At the DFT-r2SCAN level, 2H-SiC (P63mc) shows a net magnetic moment of 0.00 μB/atom.
According to DFT-PBEsol, RaAc3Bi4 (Pm-3m) has a logarithmic mean energy of the phonons that couple of 6.6 meV and a product of λ and the phonons' mean square energy of 20 meV².
According to DFT-HSE06, Mg4Nb2O9 (P-3c1) has a net magnetic moment of 0.00 μB/atom.
According to r2SCAN+rVV10, CsSCN (Pnma) has a volume of 25.4 Å³/atom. In the lab, CsSCN (Pnma) shows a volume of 26.31 Å³/atom (diffraction).
According to DFT-r2SCAN, Ba2Sr2Sb2O (I4/mmm) has a formation energy of -1.86 eV/atom.
According to DFT-r2SCAN, Ca2AgTcO6 (P2_1/c) has a net magnetic moment of 0.00 μB/atom.
According to r2SCAN+rVV10, KBrCl4 (I4/mcm) has a volume of 28.9 Å³/atom.
According to DFT-r2SCAN, ScTeCl (Pmmn) has a density-of-states mass of the electrons of 2.33 mₑ, an electron mass in the lightest direction of 0.92 mₑ, an electron mass in the heaviest direction of 2.90 mₑ, an electrons' distance to the next band at their edge of 0.02 eV, a density-of-states mass of the holes of 0.76 mₑ and a hole mass in the lightest direction of 0.18 mₑ.